{"compound": "intermetallic Pd3Pb4", "space_group": "C2/m, monoclinic", "method": "r2SCAN", "calculated energy gap [eV]": 0.00}
{"compound": "cubic MnCaO3", "method": "SCAN+rVV10", "remark": "not the ground state", "ΔHf [eV per atom]": -2.71, "experimental value": "MnCaO3 (Pnma): formation enthalpy = -1238 kJ/mol (powder)"}